First-principles data

Sc5In2N7 (R-3m) by DFT-PBE -> effective mass of electrons 0.50 m₀
rocksalt NaF, +2% axial strain in the [110] direction by vdW-DF-cx -> lowest optical phonon frequency at Γ (imaginary shown as negative) 231.9 cm^-1
ordered CaZr$_{0.5}$Ti$_{0.5}$O$_{3}$ (Amm2) by DFT-PBE -> volume 13.9 Å^3/atom
ordered Sn$_{0.2}$Si$_{0.8}$C (R3m), strained +6.75% in shear between [1-100] and [0001] by DFT-PBE -> average distance from each atom to its closest neighbor 1.909 Å, shortest Sn–X distance (X in the first shell) 2.049 Å, maximum first-shell bond length around tin 2.222 Å
ScY$_{3}$O$_{6}$ (Cmc2$_{1}$) by MACE-MPA-0 (machine-learned potential) -> volume 13.9 Å^3/atom
alpha-quartz-type CO$_{2}$, under 2.5 GPa by DFT-PBE -> effective mass of electrons 1.14 m₀
AsGaSc$_{2}$N$_{4}$ (Pm) by MACE-MPA-0 (machine-learned potential) (remark: without LO-TO splitting) -> highest phonon wavenumber at q = 0 (without LO–TO splitting) 658 cm^-1
β-SnF$_{2}$ (P2$_{1}$2$_{1}$2$_{1}$) by PET-MAD-S 1.6 (machine-learned potential) -> volume 18.0 Å^3/atom [measured: volume 18.11 Å³/atom (diffraction)]
LiInO2 (R-3m) by LDA (VWN) (remark: doubtful) -> directionally averaged hole effective mass (harmonic mean) 1.156 m₀
Ni$_{2}$PdRuGe$_{4}$ (Pm) by DFT-PBE -> formation energy per atom -0.26 eV atom⁻¹
Ag2Sc2TeSe3 (Fmm2) by DFT-PBEsol -> volume 27.9 Å^3/atom
ordered PbSn$_{2}$Se$_{1.5}$Te$_{1.5}$ (P2/m), -3.6% (001) biaxial strain, out-of-plane dimension fixed by hybrid DFT (HSE06) -> theoretical bandgap 0.00 eV
ordered W$_{0.5}$Mo$_{0.5}$S$_{1.75}$Se$_{0.25}$ (P3m1) by DFT (LDA) -> theoretical lowest direct bandgap 1.122 eV
CuAsTe$_{2}$ (R3m), under 4 GPa by DFT (LDA) -> theoretical bandgap 0.00 eV
Y2CrMnO6 (P-6m2), +1.2% biaxial strain in the (10-10) plane by DFT-PBE -> density of states within about 0.2 eV of the Fermi energy 0.232 states/eV per atom, spin polarization ratio near the Fermi energy 99.95 %, maximum atom-resolved spin moment 3.615 μB, E$_{strain}$ 2.392 meV per atom, average in-plane normal stress (+ tensile, − compressive) 2.744 GPa
MoVN$_{2}$ (P6$_{3}$/mmc) by DFT-PBE -> volume 9.3 Å^3/atom